Simulation summary

1. Ba2Sn2AsP3 in Fmm2: r²SCANh mean atomic volume 27.0 A^3/atom
2. NiSiF6 in R-3: r²SCAN+U+rVV10 mean atomic volume 10.4 A^3/atom
3. orthorhombic Pt2AuAl in Pmma, orthorhombic: r2SCAN mean atomic volume 15.3 A^3/atom
4. monoclinic LiMg4RhF12 in P2_1, monoclinic: r2SCAN mean atomic volume 11.1 A^3/atom
5. hexagonal Bi2Ge3O9 in P6_3/m, hexagonal: r²SCANh mean atomic volume 14.9 A^3/atom [measured: volume 14.86 Å³/atom (diffraction)]
6. monoclinic (NH4)4KMgZn6In2F21 in C2, monoclinic: r2SCAN mean atomic volume 9.4 A^3/atom
7. tetragonal Ce4O5 in I4/m, tetragonal: r2SCAN mean atomic volume 17.3 A^3/atom
8. monoclinic Cs24PdTh12Se35 in Cm, monoclinic: HSEsol mean atomic volume 36.9 A^3/atom
9. K2W7N12 in P-31m: r2SCAN mean atomic volume 12.3 A^3/atom
10. rhombohedral Ba7In4HfNb4O24 in R3m, rhombohedral: r2SCAN mean atomic volume 14.2 A^3/atom
11. orthorhombic SrLaSiO3N in Pnma, orthorhombic: SCAN mean atomic volume 13.5 A^3/atom
12. monoclinic Na3Ta7N12 in C2/m, monoclinic: r2SCAN mean atomic volume 12.0 A^3/atom
13. pyrite-type CoTe2: r²SCAN+rVV10 mean atomic volume 21.2 A^3/atom [measured: CoTe2 (Pnnm): volume 21.60 Å³/atom (diffraction)]
14. trigonal LaMgAlSiN4 in P3_1, trigonal: r2SCAN mean atomic volume 12.4 A^3/atom
15. orthorhombic Y3Co2Al3H in Amm2, orthorhombic: r²SCAN+rVV10 mean atomic volume 18.2 A^3/atom
16. LiY2CuSe4 in Pmn21: r2SCAN mean atomic volume 24.1 A^3/atom
17. tetragonal NiFe2O4 in P4_122, tetragonal: r²SCAN+U mean atomic volume 10.4 A^3/atom
18. orthorhombic Al4PS2Br5 in Cmc2_1, orthorhombic: r²SCAN+rVV10 mean atomic volume 27.1 A^3/atom
19. trigonal Th3Sc3Zr4Pt7Au3Pb7Sn3 in P3m1, trigonal: r²SCAN+rVV10 mean atomic volume 22.5 A^3/atom
20. Ag17Bi in C2/m: r2SCAN mean atomic volume 18.2 A^3/atom
21. orthorhombic Hf2N2Te in Immm, orthorhombic: r2SCAN mean atomic volume 19.1 A^3/atom
22. orthorhombic CsNb2O5 in Pnma, orthorhombic: r2SCAN mean atomic volume 16.2 A^3/atom
23. orthorhombic GeS2 in Fdd2, orthorhombic: r²SCAN+rVV10 mean atomic volume 25.3 A^3/atom [measured: volume 24.82 Å³/atom (diffraction)]
24. monoclinic As2Te3 in P2_1/c, monoclinic: r²SCAN+rVV10 mean atomic volume 30.8 A^3/atom [measured: As2Te3 (C2/m): volume 28.47 Å³/atom (diffraction)]
25. cubic ZrFe4P12 in Im-3, cubic: r2SCAN mean atomic volume 13.5 A^3/atom
26. Ir2Al9 in P21/c: r2SCAN mean atomic volume 16.1 A^3/atom [measured: volume 16.23 Å³/atom (diffraction)]
27. orthorhombic GaVO4 in C222_1, orthorhombic: r²SCAN+U mean atomic volume 18.1 A^3/atom
28. triclinic Al8V7SiO28 in P1, triclinic: HSE06 mean atomic volume 11.8 A^3/atom
29. hexagonal CuWN2 in P6_3/mmc, hexagonal: r2SCAN mean atomic volume 11.3 A^3/atom
30. monoclinic ThBPO3N2 in P2_1/c, monoclinic: r2SCAN mean atomic volume 11.2 A^3/atom
31. triclinic TlHf9TaO21 in P-1, triclinic: r2SCAN mean atomic volume 12.1 A^3/atom
32. orthorhombic Hf6Ga3Ge6SiTe2 in Imm2, orthorhombic: r²SCAN+rVV10 mean atomic volume 18.6 A^3/atom